How well do first-principles methods describe grossular (Ca3Al2Si3O12)?

### C44
| source | value | notes |
|---|---|---|
| vdW-DF2 | 94 GPa | calculated |
| DFT-LDA | 103 GPa | calculated |
| PBE0 | 103 GPa | calculated |
| r2SCAN meta-GGA | 104 GPa | calculated |
| SCAN | 104 GPa | calculated |
| GGA-PBE | 93.6 GPa | calculated |
| optB88-vdW | 98 GPa | calculated |
| GGA-PBEsol | 96.9 GPa | calculated |
| revPBE | 90.3 GPa | calculated |
| BEEF-vdW | 94.7 GPa | calculated |
| HSEsol | 106 GPa | calculated |
| HSE06 hybrid DFT | 103 GPa | calculated |
| RPBE | 89.3 GPa | calculated |
| PBE+D3 | 97.2 GPa | calculated |
| expt. | 105 GPa | 295 K, Brillouin scattering |
| expt. | 104.6 GPa | grossular, garnet, single crystal, 298 K, 99 mol% grossular |

### Bulk modulus
| source | value | notes |
|---|---|---|
| DFT-LDA | 177 GPa | calculated |
| GGA-PBE | 152 GPa | calculated |
| r²SCAN+D3 | 175 GPa | calculated |
| r²SCANh | 175 GPa | calculated |
| vdW-DF3-opt2 | 163 GPa | calculated |
| AM05 | 158 GPa | calculated |
| HSE06 hybrid DFT | 168 GPa | calculated |
| GGA-PBEsol | 163 GPa | calculated |
| SCAN | 174 GPa | calculated |
| PET-OMAD, Reuss's bound at 300 K, on a structure that the potential relaxed and DFT didn't | 151 GPa | calculated |
| rVV10 | 158 GPa | calculated |
| r2SCAN meta-GGA | 171 GPa | calculated |
| r²SCAN, Reuss's bound at 300 K | 164 GPa | calculated |
| PBE0 | 168 GPa | calculated |
| expt. | 168.4 GPa | grossular garnet, 298 K, adiabatic, Brillouin scattering |

### Debye temperature
| source | value | notes |
|---|---|---|
| DFT-LDA | 826 K | calculated |
| B3LYP | 816 K | calculated |
| r²SCAN0 | 851 K | calculated |
| PBE0 | 825 K | calculated |
| GGA-PBE | 787 K | calculated |
| optB88-vdW | 808 K | calculated |
| vdW-DF3-opt2 | 809 K | calculated |
| GGA-PBEsol | 803 K | calculated |
| r²SCAN+D3 | 838 K | calculated |
| BLYP | 782 K | calculated |
| BEEF-vdW | 791 K | calculated |
| revPBE | 772 K | calculated |
| HSE06 hybrid DFT | 824 K | calculated |
| r2SCAN meta-GGA | 831 K | calculated |
| expt. | 824 K | grossular garnet, 300 K |
| expt. | 816 K | single crystal, from elastic constants, mean sound speed from measured single-crystal elastic constants |
| expt. | 819 K | 298 K, from elastic constants |

### Longitudinal speed of sound
| source | value | notes |
|---|---|---|
| r²SCAN+rVV10 | 9.42 km/s | calculated |
| AM05 | 9.02 km/s | calculated |
| LAK | 9.5 km/s | calculated |
| revTPSS | 9.12 km/s | calculated |
| revPBE+D3 | 9.07 km/s | calculated |
| SCAN | 9.39 km/s | calculated |
| RPBE | 8.79 km/s | calculated |
| DFT-LDA | 9.29 km/s | calculated |
| optB86b-vdW | 9.15 km/s | calculated |
| r2SCAN meta-GGA | 9.36 km/s | calculated |
| GGA-PBE | 8.96 km/s | calculated |
| vdW-DF2 | 9.05 km/s | calculated |
| revPBE | 8.82 km/s | calculated |
| GGA-PBEsol | 9.09 km/s | calculated |
| expt. | 9.31 km/s | grossular, 298 K, Voigt-Reuss-Hill average |
| expt. | 9.33 km/s | from the bulk and shear moduli |
| expt. | 9.331 km/s | 295 K, Voigt-Reuss-Hill average of measured elastic constants |

### Shear modulus
| source | value | notes |
|---|---|---|
| GGA-PBE | 96.6 GPa | calculated |
| r2SCAN meta-GGA | 109 GPa | calculated |
| B3LYP | 104 GPa | calculated |
| r²SCAN0 | 115 GPa | calculated |
| HSE06 hybrid DFT | 107 GPa | calculated |
| optB88-vdW | 102 GPa | calculated |
| PBE0 | 107 GPa | calculated |
| GGA-PBEsol | 101 GPa | calculated |
| HSEsol | 111 GPa | calculated |
| optB86b-vdW | 102 GPa | calculated |
| RPBE | 91 GPa | calculated |
| DFT-LDA | 108 GPa | calculated |
| r²SCAN+D4 | 110 GPa | calculated |
| revPBE+D3 | 102 GPa | calculated |
| expt. | 108.9 GPa | cubic garnet, single crystal, Brillouin spectroscopy |
| expt. | 106.9 GPa | grossular garnet, 300 K, isotropic average |
| expt. | 104 GPa | garnet |
| expt. | 107 GPa | cubic garnet, single crystal, resonant ultrasound spectroscopy |

### Density
| source | value | notes |
|---|---|---|
| r2SCAN meta-GGA | 3.6 g/cm³ | calculated |
| HSE06+D3 | 3.69 g/cm³ | calculated |
| r²SCAN+rVV10 | 3.63 g/cm³ | calculated |
| r²SCAN0 | 3.66 g/cm³ | calculated |
| HSE06 hybrid DFT | 3.6 g/cm³ | calculated |
| r²SCANh | 3.62 g/cm³ | calculated |
| expt. | 3.594 g/cm³ | grossularite, printed as specific gravity |

### Mean speed of sound
| source | value | notes |
|---|---|---|
| r2SCAN meta-GGA | 6.09 km/s | calculated |
| expt. | 5.981 km/s | measured elastic constants |

### Formation energy
| source | value | notes |
|---|---|---|
| SCAN | -3.346 eV/atom | calculated |
| PBE0 | -3.164 eV/atom | calculated |
| HSE06 hybrid DFT | -3.148 eV/atom | calculated |
| B3LYP | -3.302 eV/atom | calculated |
| GGA-PBEsol | -3.127 eV/atom | calculated |
| PBE+D3 | -3.12 eV/atom | calculated |
| r²SCAN+D4 | -3.359 eV/atom | calculated |
| revTPSS | -3.104 eV/atom | calculated |
| revPBE+D3 | -3.051 eV/atom | calculated |
| r2SCAN meta-GGA | -3.313 eV/atom | calculated |
| DFT-LDA | -3.438 eV/atom | calculated |
| GGA-PBE | -3.01 eV/atom | calculated |
| HSE06+D3 | -3.265 eV/atom | calculated |
| vdW-DF3-opt2 | -3.259 eV/atom | calculated |
| expt. | -6632.8 kJ/mol, or -3.4372 eV/atom | formation enthalpy, grossular, 298 K, calorimetry |

### C12
| source | value | notes |
|---|---|---|
| r2SCAN meta-GGA | 93.6 GPa | calculated |
| rVV10 | 87.6 GPa | calculated |
| PBE0 | 92.6 GPa | calculated |
| HSE06+D3 | 96 GPa | calculated |
| r²SCAN+D3 | 95.4 GPa | calculated |
| PBE+D3 | 88.1 GPa | calculated |
| HSEsol | 96.4 GPa | calculated |
| GGA-PBE | 84.6 GPa | calculated |
| GGA-PBEsol | 90.3 GPa | calculated |
| SCAN | 95.6 GPa | calculated |
| DFT-LDA | 98.6 GPa | calculated |
| revPBE+D3 | 85.9 GPa | calculated |
| HSE06 hybrid DFT | 92.3 GPa | calculated |
| vdW-DF3-opt2 | 89.6 GPa | calculated |
| expt. | 91.2 GPa | grossular, garnet, single crystal, 298 K, 99 mol% grossular |
| expt. | 91 GPa | 295 K, Brillouin scattering |